Computed values

AuInTe4 (C2/m) (+1.5% biaxial strain in the (001) plane) was studied in PET-OMat-S (machine-learned potential), where its lowest optical phonon frequency at Γ (imaginary shown as negative) equals 36.59 cm-1.
IrPt (R-3m, #166) was studied in RPA@r2SCAN, where its E_form equals 0.06 eV per atom.
Within r²SCAN, SrMg4O5 (C2/m, #12) is found to have a mean electronic dielectric constant ε∞ of 3.219 and an orientationally averaged refractive index in the long-wavelength limit of 1.794.
Within DD-r2SCANH, zinc cyanamide (ZnCN2) (I-42d, #122) (-1.5% axial strain in the [110] direction) is found to have a theoretical minimum direct band gap of 6.517 eV.
MgScTiCSn (Pmmm, #47) was studied in HSE06, where its average volume per atom equals 16.7 Å³ per atom.
BeNaAgSiSe4 (I-4) (-0.8% uniaxial strain along [110]) was studied in r²SCAN (remark: without LO-TO splitting), where its top zone-centre optical mode equals 489 cm-1.
PtPd2Tl (C2/m, #12) was studied in HSE12s, where its N(E) within ~0.4 eV of EF equals 0.517 states/eV per atom.
Within r²SCAN, SnGeSe4 (C2, #5) is found to have an average volume per atom of 30.4 Å³ per atom.
Within r2SCAN+D3(BJ), GaSbSSe2 (P3m1, #156) (remark: without LO-TO splitting) is found to have a top zone-centre optical mode of 243 cm-1.
Within rVV10, dehydroxylated pyrophyllite (Al2Si4O11) (uniaxially strained by +1.5% along [010], zero transverse strain) is found to have a lowest optical phonon frequency at Γ (imaginary shown as negative) of 89.93 cm-1.
Within r²SCAN, HfAuIn (F-43m) is found to have an E_form of -0.52 eV per atom.
MgAg2SnSSe3 (Cm, #8) was studied in HSE06, where its E_form equals -0.61 eV per atom.
When SnSe2 (P-3m1) is measured, the volume is 25.64 Å³/atom (diffraction). Within rVV10, CdI2-type tin diselenide is found to have an average volume per atom of 27.0 Å³ per atom.
BaScHg2Al2 (P-3m1, #164) was studied in HSE06, where its average volume per atom equals 25.3 Å³ per atom.
InAlSn2 (P4/mmm, #123) was studied in PBEsol, where its E_form equals 0.05 eV per atom.
KRhS2 (P-3m1, #164) was studied in PET-MAD-S 1.6 (machine-learned potential), where its Hill shear modulus equals 36.53 GPa, its E_Hill equals 93.06 GPa, its c11 equals 130.8 GPa, its c12 equals 49.90 GPa, its c13 equals 35.95 GPa and its c33 equals 114.7 GPa.
Measurements on Cu3Sn (Cmcm) find a volume of 14.29 Å³/atom (293 K, diffraction). Within PBEsol, Cu3Sn (I4/mmm, #139) is found to have an average volume per atom of 13.8 Å³ per atom.
Experiment gives CO2 (alpha-CO2 (cubic), Pa-3) a highest zone-centre phonon of 2344 cm⁻¹ (film, 65 K, infrared transmission spectroscopy). Within LDA, carbon dioxide phase I (remark: without LO-TO splitting) is found to have a top zone-centre optical mode of 2466 cm-1.
Within r2SCAN+SOC, Sn3SeTeS (C2, #5) (remark: doubtful: the cells may differ in a second way, such as a distortion that only some of them made, so their differences needn't come from the stated change) is found to have an average volume per atom of 28.7 Å³ per atom.
Within r²SCAN, In5As4Sb (I-4m2, #119) is found to have an average volume per atom of 29.8 Å³ per atom.
WTiNb2C4 (Pmm2, #25) was studied in r²SCAN, where its ρ equals 8.705 g/cm3, its average nearest-neighbor distance equals 2.229 angstrom, its lattice parameter a equals 2.829 angstrom, its lattice parameter b equals 2.994 angstrom, its length of lattice vector c equals 10.49 angstrom and its average nearest-neighbor distance at the 6-coordinate Nb site equals 2.255 angstrom.
Within PBEsol, CsKAg2ZrS4 (P2, #3) is found to have a bulk modulus of 26 GPa.
Within PBEsol, HgZn3S3Te (R3m, #160) (-1.6% axial strain in the [1-100] direction) (remark: doubtful: the cells may differ in a second way, such as a distortion that only some of them made, so their differences needn't come from the stated change) is found to have a lowest optical phonon frequency at Γ (imaginary shown as negative) of 17.85 cm-1.
CaPdAu4 (F-43m) was studied in r²SCAN, where its ρ equals 13.39 g/cm3, its average nearest-neighbor distance equals 2.888 angstrom, its lattice parameter a equals 7.738 angstrom and its average nearest-neighbor distance at the 6-coordinate Au site equals 2.736 angstrom.
Within PET-OMAD-S (machine-learned potential), copper gallium diselenide (CuGaSe2) (P42/m, #84) is found to have a lowest optical phonon frequency at Γ (imaginary shown as negative) of 53.24 cm-1.
Within LDA, InGeBi (Cm, #8) is found to have a N(E) within ~0.4 eV of EF of 0.510 states/eV per atom.
Within vdW-DF-C09, CsLaTe2 (R3m, #160) (remark: doubtful: it includes the strain energy of another functional's geometry) is found to have an E_form of -1.54 eV per atom.
Cs3PS3 (R3m, #160) (+0.75% axial strain in the [1-100] direction) was studied in PBEsol (remark: without LO-TO splitting), where its top zone-centre optical mode equals 440 cm-1.
Within LDA, BeGa2SiN4 (I-42m, #121) is found to have an electron band mass of 0.40 m_e.
Ca3Cu2Zn2P4 (P-3m1, #164) was studied in r²SCAN, where its E_form equals -0.93 eV per atom.
Within OFR2, diphosphorus trisulfide (P2S3) (P-1, #2) (constrained to the As2S3 lattice) is found to have a theoretical band gap of 1.85 eV.
WPt2Cu (P4/mmm, #123) was studied in PBEsol, where its direction-averaged ρλ equals 9.954 10⁻¹⁶ Ω m², its resistivity–mean free path product in the basal plane equals 9.390 10⁻¹⁶ Ω m², its out-of-plane (c-axis) ρλ product equals 11.31 10⁻¹⁶ Ω m², its Poisson's ratio (Hill) equals 0.298, its polycrystalline P-wave velocity equals 4.733 km/s and its transverse acoustic velocity vT in polycrystalline form equals 2.538 km/s.